Task: estimate the SCAN+rVV10 result for ZrMoS$_3$Te (P3m1) (under 4 GPa pressure) (remark: doubtful).
Answer: atomic volume 19.8 A^3/atom

Task: estimate the DFT-r2SCAN result for SrCoF6 (R-3m).
Answer: atomic volume 12.6 A^3/atom

Q: What does DFT-PBEsol give for Ga$_2$CS (I-42d) (remark: doubtful: two programs disagree under PBEsol)?
A: The atomic volume is 15.6 A^3/atom.

Task: estimate the rVV10 result for Zr$_3$S$_3$SeTe$_2$ (P31m).
Answer: atomic volume 26.6 A^3/atom

Task: estimate the PET-OMat-S (machine-learned potential) result for Al3As2Sb (P31m).
Answer: atomic volume 25.6 A^3/atom

Task: estimate the OFR2 result for La2YAlO6 (R-3).
Answer: atomic volume 12.9 A^3/atom

Experiment gives CaGe2O5 (P1) a volume of 11.28 Å³/atom (diffraction).
Task: estimate the DFT-r2SCAN result for titanite-type CaGe$_2$O$_5$ (C2/c).
Answer: atomic volume 11.4 A^3/atom

Q: What does DFT-HSE06 give for zinc gallate (Imma)?
A: The atomic volume is 10.3 A^3/atom.

Task: estimate the MACE-MPA-0 (machine-learned potential) result for K$_2$H$_6$PbO$_6$ (R-3) (remark: doubtful: it relaxed to a cell whose proportions differ from the given one's by over 8%).
Answer: atomic volume 11.8 A^3/atom

Q: What does DFT-PBEsol give for GaBNP (P3m1)?
A: The atomic volume is 11.7 A^3/atom.

Task: estimate the DFT-HSE06 result for Sr$_2$AgAuO$_4$ (C2/m) (biaxially strained by -0.5% in the (100) plane).
Answer: atomic volume 15.6 A^3/atom

In experiments on LaTaO4 (Cmc21), the volume is 13.70 Å³/atom (diffraction).
Q: What does vdW-DF give for orthorhombic lanthanum tantalate?
A: The atomic volume is 14.4 A^3/atom.

Q: What does DFT (LDA) give for ordered Hf$_{0.5}$Zr$_{0.5}$O$_2$ (I4$_1$/a)?
A: The atomic volume is 10.6 A^3/atom.

Task: estimate the DFT-r2SCAN result for ordered In$_{0.25}$Al$_{0.75}$P$_{0.75}$Sb$_{0.25}$ (Pmm2) (biaxially strained by +3% in the (001) plane).
Answer: atomic volume 24.5 A^3/atom

Task: estimate the SevenNet-0 (machine-learned potential) result for ordered NbNiSi$_{0.25}$Ge$_{0.75}$ (I4mm) (+1.5% uniaxial strain parallel to [110]).
Answer: atomic volume 14.4 A^3/atom

Q: What does DFT-r2SCAN give for ordered CuIn$_{0.5}$Ga$_{0.5}$S$_2$ (I-4)?
A: The atomic volume is 19.9 A^3/atom.

When NbRu2Al (Fm-3m) is measured, the volume is 14.43 Å³/atom (diffraction).
Task: estimate the r2SCAN-L result for Heusler NbRu$_2$Al.
Answer: atomic volume 14.7 A^3/atom

Task: estimate the DFT-HSE06 result for InAl3P2As2 (R3m).
Answer: atomic volume 23.0 A^3/atom

Task: estimate the HSE06+D3 result for GaBr$_2$I (C2/m).
Answer: atomic volume 41.0 A^3/atom

Measurements on RhSn (P213) find a volume of 16.92 Å³/atom (diffraction).
Q: What does BEEF-vdW give for RhSn (P2$_1$3)?
A: The atomic volume is 17.9 A^3/atom.

Q: What does optB88-vdW give for SnCdSeTe (P4mm)?
A: The atomic volume is 29.8 A^3/atom.

Q: What does B3LYP+SOC give for MgHgSe2 (P-4m2)?
A: The atomic volume is 28.9 A^3/atom.

Task: estimate the r2SCAN+D4+SOC result for MgHgZnCdTe4 (Cm) (-1% biaxial strain in the (010) plane).
Answer: atomic volume 32.4 A^3/atom

Task: estimate the PET-OMAD-S (machine-learned potential) result for Ga$_2$AlAs$_3$ (I-4m2).
Answer: atomic volume 22.8 A^3/atom